According to LAK, W2MoGe6 (space group C222) has a computed band gap of 0.0 eV.
At the DFT-PBEsol level, a neutral Cu vacancy (V_Cu) in a sheet of CuCdAsBr (36-atom supercell) shows a height between the outermost atoms of 4.203 Å, a mean outward shift of the defect site's first shell of neighbours of -0.647 Å and a largest shift of a host atom of 0.648 Å.
According to DFT-PBE, AlB2-type manganese diboride (space group P6/mmm) has a density of states within about 0.4 eV of the Fermi level of 0.252 states/eV per atom and a largest spin moment on one atom of 2.346 μB. Measurements on it find an ordered moment of 2.6 μB (for Mn, 77 K).
At the rSCAN level, Ag substituting for Li (Ag_Li) in LiPdAl2 (space group Fm-3m) (substituted fraction x = 1/8) (remark: doubtful) shows a substitution energy of 1.1 eV.
According to PET-MAD-S 1.6+D3(BJ) (machine-learned potential), a (100)-oriented surface of HfO2 (hafnium(IV) oxide) (space group P42/nmc) (9.0 Å slab) has a surface energy of 2.0 J/m2.
According to DFT-PBEsol, MnFePtNi (space group P4mm) has a lattice constant a of 2.684 Å, a lattice constant c of 6.988 Å, a density of 12.02 g/cm³, a mean distance to the nearest neighbour of 2.527 Å and a shortest distance between two atoms of 2.476 Å.
At the DFT-HSE06 level, ilmenite-type lithium metaniobate (space group R-3) shows a computed band gap of 5.5 eV. When LiNbO3 (ferroelectric, congruent, R3c) is measured, the optical gap is 3.94 eV (UV-VIS absorption).
According to r2SCAN+D3(BJ), an ordered Ga0.5Al0.5(100) slab (space group Aem2) (4.6 Å slab) (remark: doubtful: it includes the strain energy of another functional's geometry) has a surface energy of 0.9 J/m2.
According to DFT-PBEsol, a rock-salt scandium monoantimonide(001) slab (space group Fm-3m) (14.7 Å slab) has a density of states within about 0.2 eV of the Fermi level of 0.177 states/eV per atom.
At the HSE06@PBE level, an In2AlSb3(100) slab (space group I-4m2) (9.1 Å slab) shows an electron affinity of 3.7 eV.
According to optB88-vdW, a MoGeSi(001) slab (space group Cmcm) (11.6 Å slab) (remark: doubtful: it includes the strain energy of another functional's geometry) has a surface energy of 2.0 J/m2.
At the GW (G0W0 from PBE) level, Cs2ZrF6 (caesium hexafluorozirconate) (space group P-3m1) shows a computed band gap of 11.0 eV.
At the PBE0@PBE level, ordered Si0.5Ge0.5O2 (space group P21) shows a computed smallest direct gap of 7.258 eV.
At the DFT (LDA) level, a neutral N vacancy (V_N) (next to 6 Sc) in ordered Sc0.5Ga0.25Al0.25N (space group R3m) (pure-element reservoirs, 32-atom supercell) (remark: doubtful: it includes the strain energy of another functional's geometry) shows a defect formation energy of 4.8 eV.
According to DFT-r2SCAN, ordered Mg0.75Zn0.125Cd0.125S (space group P-1) has a mean distance from Cd to its 6 nearest neighbours of 2.668 Å.
According to DFT-r2SCAN, ordered Cd0.5Zn0.5Te (space group Cm) has a volume of 32 Å³/atom.